DFT results

Task: estimate the DD-RSH-CAM result for hexagonal Ca3SeC3 (P-6m2).
Answer: calculated lowest direct band-gap energy E_dir 3.115 eV

Task: estimate the PET-OMat-S (machine-learned potential) result for MgBeSn2P2As2 (P1) (+3% biaxial strain in the (001) plane, other dimensions held).
Answer: lowest zone-center optical phonon frequency (negative if imaginary) 80.89 1/cm

Task: estimate the r2SCAN+D3(BJ) result for tetragonal Rb2CdF2Cl2 (I4/mmm).
Answer: mean atomic volume 23.3 Å³ per atom

Q: What does PET-OMAD-S (machine-learned potential) give for tetragonal Al2ZrTi (P4mm) (remark: without LO-TO splitting)?
A: The highest phonon wavenumber at q = 0 (without LO–TO splitting) is 310 1/cm.

As measured, MoCo2B4 (Immm) has a volume of 8.34 Å³/atom (diffraction).
Q: What does LDA give for MoCo2B4 (Immm)?
A: The mean atomic volume is 7.9 Å³ per atom.

Task: estimate the HSE06 result for monoclinic Ba2BiNbO6 (C2/m).
Answer: mean atomic volume 15.6 Å³ per atom

Q: What does PBEsol give for trigonal Mg3Hg2ZnS6 (P3m1)?
A: The bulk modulus B0 is 61 GPa.

Q: What does rVV10 give for trigonal ZrTiPtSe6 (P3m1)?
A: The mean atomic volume is 23.6 Å³ per atom.

Q: What does rev-vdW-DF2 give for orthorhombic LaYSc2Sb2 (Imma) (remark: doubtful: it includes the strain energy of another functional's geometry)?
A: The ΔEf is -0.89 eV per atom.

Task: estimate the TPSS result for rhombohedral Ba2PdCu (R3m) (remark: doubtful: it includes the strain energy of another functional's geometry).
Answer: ΔEf -0.26 eV per atom

Q: What does rVV10 give for orthorhombic Pb3SnS4 (Amm2) (remark: without LO-TO splitting)?
A: The highest phonon wavenumber at q = 0 (without LO–TO splitting) is 236 1/cm.

Task: estimate the r2SCAN result for cubic NaLuRuH6 (F-43m) (remark: without LO-TO splitting).
Answer: highest phonon wavenumber at q = 0 (without LO–TO splitting) 1919 1/cm

Q: What does rev-vdW-DF2 give for rhombohedral Sn4Se7S (R3m)?
A: The mean atomic volume is 26.5 Å³ per atom.

Task: estimate the sX-LDA result for trigonal GaBP2 (P3m1) (under biaxial strain of +2.4% in the (10-10) plane).
Answer: calculated electronic band gap 0.33 eV

Q: What does r2SCAN give for La2GaCoO6 (R-3)?
A: The calculated lowest direct band-gap energy E_dir is 1.509 eV.

Task: estimate the LAK result for tetragonal CsLi2SeCl (I4mm).
Answer: direction-averaged hole mass mh (harmonic mean) 2.505 m₀

Q: What does GFN1-xTB (tight binding) give for trigonal W3MoS5Se3 (P3m1) (uniaxially strained by -0.8% along [11-20]) (remark: doubtful: it relaxed to a cell whose proportions differ from the given one's by over 8%; without LO-TO splitting)?
A: The highest phonon wavenumber at q = 0 (without LO–TO splitting) is 425 1/cm.

Q: What does PBEsol+DMFT give for tetragonal Co2PtNi (I4/mmm) (-3% (100) biaxial strain, out-of-plane dimension fixed)?
A: The largest long-lived d-shell local moment in the paramagnetic state is 0.940 Bohr magnetons, the max. instantaneous d moment is 1.673 Bohr magnetons and the quasiparticle mass enhancement is 2.231.

Q: What does HSE06 give for tetragonal AgAlSe2 (P42/m) (remark: doubtful: it includes the strain energy of another functional's geometry)?
A: The ΔEf is -0.73 eV per atom.

Task: estimate the r2SCAN result for monoclinic Zn3PI3 (Pm) (uniaxially strained by -1.2% along [100]).
Answer: lowest zone-center optical phonon frequency (negative if imaginary) 38.19 1/cm, mean high-frequency relative permittivity 5.405 and n∞ (orientational average) 2.325

Task: estimate the rigid-ion Morse (force field) result for trigonal MgZn5O6 (P31m).
Answer: VRH shear modulus G 37.54 GPa, polycrystalline Young's modulus (Hill) 103.7 GPa, elastic stiffness coefficient c11 205.3 GPa, elastic stiffness coefficient c12 135.3 GPa, elastic stiffness coefficient c13 117.5 GPa and elastic stiffness coefficient c33 167.7 GPa

Q: What does r2SCAN give for Ni6InSb (P-6m2)?
A: The N(E) within ~0.2 eV of EF is 0.669 states/eV per atom.

Q: What does DD-r2SCANH give for hexagonal LiSnN (P63mc)?
A: The calculated lowest direct band-gap energy E_dir is 2.576 eV.

Task: estimate the HSE06 result for rhombohedral TlSbF6 (R-3m) (sheared by +4.5% between the [1-100] and [11-20] axes).
Answer: calculated lowest direct band-gap energy E_dir 5.769 eV